{"formula": "monoclinic Cu6Sn5", "xc": "r2SCAN0", "unit cell dimension a [angstrom]": 10.986, "b [angstrom]": 7.231, "c-axis lattice parameter [angstrom]": 9.816, "unit cell parameter beta [degrees]": 98.81, "measured": "a = 11.022, b = 7.282, c = 9.827 Å (on the paper's own axes)"}
{"formula": "P-phase NaNbO3", "sg": "Pbcm", "xc": "revPBE", "unit cell dimension a [angstrom]": 5.638, "b [angstrom]": 5.723, "c-axis lattice parameter [angstrom]": 15.674, "measured": "a = 3.915 Å (perovskite, on the paper's own axes)"}
{"formula": "YGa", "sg": "Cmcm, no. 63", "xc": "r2SCAN+D3", "unit cell dimension a [angstrom]": 4.297, "b [angstrom]": 10.816, "c-axis lattice parameter [angstrom]": 4.050, "measured": "a = 4.302, b = 10.86, c = 4.073 Å (diffraction, on the paper's own axes)"}
{"formula": "orthorhombic PtGe", "xc": "revTPSS", "unit cell dimension a [angstrom]": 5.730, "b [angstrom]": 3.693, "c-axis lattice parameter [angstrom]": 6.074, "measured": "a = 5.719, b = 3.697, c = 6.084 Å (diffraction, on the paper's own axes)"}
{"formula": "AgBiP2S6", "sg": "P-1, no. 2", "xc": "AM05", "remark": "it relaxed far from the starting structure", "unit cell dimension a [angstrom]": 6.401, "b [angstrom]": 7.489, "c-axis lattice parameter [angstrom]": 9.963, "lattice angle α [degrees]": 96.32, "unit cell parameter beta [degrees]": 89.47, "interaxial angle gamma [degrees]": 97.73, "measured": "a = 6.383, b = 7.144, c = 9.537 Å (single crystal, 298 K, single-crystal X-ray diffraction, on the paper's own axes)"}
{"formula": "Fe2Ge3", "sg": "P-4c2, no. 116", "xc": "PBE+D3", "unit cell dimension a [angstrom]": 5.487, "c-axis lattice parameter [angstrom]": 8.870, "measured": "a = 5.585, c = 8.94 Å"}
{"formula": "Ca2InNbO6", "sg": "P21/c, no. 14", "xc": "BLYP", "unit cell dimension a [angstrom]": 5.609, "b [angstrom]": 5.817, "c-axis lattice parameter [angstrom]": 9.845, "unit cell parameter beta [degrees]": 124.88}
{"formula": "Ti2GeC MAX phase", "sg": "P63/mmc", "xc": "AM05", "unit cell dimension a [angstrom]": 3.048, "c-axis lattice parameter [angstrom]": 12.881, "measured": "a = 3.07, c = 12.93 Å (MAX phase)"}